Calculated properties

1. MnP-type CoP: AM05 bulk modulus 226 GPa
2. cubic GaV4S8: r²SCAN bulk modulus 82 GPa [experiment: bulk modulus = 116.3 GPa (single crystal, 295 K, single-crystal synchrotron X-ray diffraction in a diamond anvil cell)]
3. Ti2GaN (P63/mmc): SCAN bulk modulus 176 GPa [experiment: bulk modulus = 189 GPa (hexagonal, fit to compression data up to about 50 GPa)]
4. B1 YbTe: PET-OMat, Reuss's bound at 300 K, on a structure that the potential relaxed and DFT didn't bulk modulus 61 GPa [experiment: bulk modulus = 46 GPa (298 K)]
5. Ta2AlC MAX phase (P6_3/mmc): r2SCANh bulk modulus 209 GPa [experiment: bulk modulus = 251 GPa (MAX phase)]
6. rock-salt CsH (Fm-3m): B3LYP bulk modulus 9 GPa [experiment: bulk modulus = 8 GPa (powder, high-pressure X-ray diffraction)]
7. B1 HfN: r2SCAN0 bulk modulus 299 GPa [experiment: bulk modulus = 306 GPa (rock salt)]
8. gray As: BEEF-vdW (remark: it relaxed far from the starting structure) bulk modulus 16 GPa [experiment: bulk modulus = 59 GPa]